## monoclinic AuBr3ClNa5 (Cm)
hybrid DFT (HSE06) results
energy relative to the composition-weighted average of Na5AuCl4 and Na5AuBr4 in their C2/m forms: 2.539 meV per atom

## Ta2WMo2 (Fmm2), (010) surface, 9.1 Å film
DFT (r2SCAN) results
⟨dNN⟩: 2.721 angstrom
geometric slab thickness excluding atomic radii: 6.965 angstrom
minimum distance between any two atoms: 2.689 angstrom

## trigonal Co3Fe (P-3m1)
DFT (r2SCAN) results
remark: doubtful
volume: 11.0 Å^3/atom

## pyrochlore Nd2O7Pt2
TPSSh results
theoretical widest band gap in the vicinity of the Fermi level: 1.950 eV
theoretical gap between the highest occupied and lowest unoccupied levels: 1.950 eV
highest spin magnetic moment among all atomic sites: 2.752 μ_B

## tetragonal GaTiZnZr (I-4m2), Li_Ga defect, 20% Li substitution
LAK results
DOS within ~0.4 eV of EF: 0.708 states/eV per atom

## SrPO3F (P21/c)
SevenNet-0 (machine-learned potential) results
frequency of the lowest Γ-point optical mode (negative values denote imaginary frequencies): 68.59 cm-1

## rock-salt SrO (Fm-3m), Ir substituting for Sr, 1 in 27
r²SCAN+D3(BJ)-ATM results
theoretical widest band gap in the vicinity of the Fermi level: 1.186 eV
theoretical gap between the highest occupied and lowest unoccupied levels: 0.000 eV
measured: undoped SrO (Fm-3m): band gap 5.7 eV

## monoclinic BiCaCoLa2 (P2/m)
r²SCAN+SOC results
DOS within ~0.4 eV of EF: 0.548 states/eV per atom